{"compound": "tetragonal iron hemiboride", "method": "optB88-vdW+U", "D(E) averaged from about 0.4 eV below to about 0.4 eV above E_F [states/eV per atom]": 0.315, "spin polarization near E_F [%]": -6.81, "max. atomic spin moment m_s [Bohr magnetons]": 2.791, "experiment": "ordered moment = 1.9 μB (tetragonal CuAl2-type, for Fe)"}